Calculated properties

* double perovskite Cs2InBiCl6: DFT-HSE06 calculated direct gap E_g,dir 1.911 eV
* orthorhombic MgZnO2 in C222, orthorhombic, lattice fixed to that of CdZnO2: DFT (LDA) calculated direct gap E_g,dir 1.268 eV [expt.: MgZnO2 (alloy, P63mc): band gap 4.5 eV (film)]